DFT results

r²SCAN gives Y2Ni3AuGe4 (yttrium nickel gold germanide) in P-4m2, #115 an E_form of -0.67 eV per atom.

r²SCAN gives Ba2ZnSi (barium zinc silicide) in P2_1/m, #11 an atomic volume of 34.2 Å³ per atom.

In the lab, C2H6N4S (C2/c) shows a volume of 9.82 Å³/atom (295 K, diffraction). r2SCAN+rVV10 predicts that C2H6N4S in C2/c has an atomic volume of 9.2 Å³ per atom.

r²SCAN predicts that Sc4AgZnGa2 in R-3m has a nearest-neighbour Sc–Zn distance of 2.87 angstrom, a nearest-neighbour Sc–Ga distance of 2.89 angstrom and a nearest-neighbour Sc–Ag distance of 2.92 angstrom.

r2SCAN+U gives BaTmCo4O7 (barium thulium cobalt oxide) in P1, #1 an average Bader charge of Ba of 1.60 e, an average Bader charge of Tm of 2.21 e, an average Bader charge of Co of 1.36 e and an average Bader charge of O of -1.32 e.

r²SCAN gives Mg2Te3O8 in C2/c, #15 a G of 35.3 GPa, a Young's modulus (Y) of 85.9 GPa, a Poisson's ratio σ of 0.21, a mass density of 4.89 g/cc, a bulk modulus of 50.2 GPa and an elastic anisotropy index Aᵁ of 0.40.

r²SCAN predicts that Ca5Pd4Ag in P4/mmm has a G of 25.6 GPa, a Young's modulus (Y) of 66.5 GPa, a Poisson's ratio σ of 0.30, a mass density of 5.49 g/cc, a bulk modulus of 55.9 GPa and an elastic anisotropy index Aᵁ of 0.00.

r²SCAN predicts that Nb3V3Sb2 in Pmm2 has a CIELAB lightness of 82, a color coordinate a* of 0.00, a colour coordinate b* of 3 and a C* of 3.

r²SCAN gives HgCdF5 in C2/c an E_form of -1.71 eV per atom.

r²SCAN predicts that Cs3Rh2O4 (cesium rhodium oxide) in Cmcm, #63 has a nearest-neighbour Rh–O distance of 1.99 angstrom and a nearest-neighbour Cs–O distance of 2.92 angstrom.

r²SCAN predicts that Ca2PdInO6 in P21/c has a compression modulus of 154 GPa.

r²SCAN predicts that Li2SO4 in Cmcm, #63 has a nearest-neighbour S–O distance of 1.47 angstrom and a nearest-neighbour Li–O distance of 1.96 angstrom.